As measured, ScPt (Pm-3m) has a formation enthalpy of -209.6 kJ/mol. PBEsol gives B2 ScPt a formation energy of -1.21 eV/atom.